crystal; space group; case; functional; result; measured
YMg5Ge (yttrium magnesium germanide); No. 139; -; DFT-r2SCAN; formation energy -0.27 eV/atom; -
AgTaF6 (silver tantalum fluoride); No. 132; (102) surface plane; DFT-r2SCAN; "adsorption energy of CO by the try's functional -0.72 eV; length of the adsorbed CO's bond 1.124 Å"; -
Ni20GaGe2B6N; No. 107; nonmagnetic calculation; DFT-r2SCAN; "density 8.36 g/cm³; cohesive energy 5.06 eV/atom; states at Fermi level 0.587 per eV per atom"; -
ScOI; No. 59; -; DFT-HSE06; calculated band gap 3.14 eV; -
Rb5Ti8O18 (rubidium titanium oxide); No. 6; -; DFT-r2SCAN; bulk modulus 87 GPa; -
Ti4Sn11TeO32; No. 69; -; r2SCANh; volume 11.7 Å³/atom; -
PbCo7F16 (lead cobalt fluoride); No. 97; -; r2SCAN+U; calculated band gap 4.04 eV; -
Li2PaBr6; P-31m; -; r2SCAN+rVV10; "shear modulus 14 GPa; Young's modulus 36 GPa"; -
B37N35; No. 6; -; r2SCANh; net magnetic moment 0.00 μB/atom; -
GaSnSbO6; Pnc2; -; DFT-r2SCAN; net magnetic moment 0.00 μB/atom; -
RbNa2Li9Si12O30; No. 12; -; r2SCAN+rVV10; energy above competing phases 33 meV/atom; -
rhombohedral Bi2Te3; No. 166; -; r2SCAN+D4; volume 35.4 Å³/atom; volume = 33.95 Å³/atom (diffraction)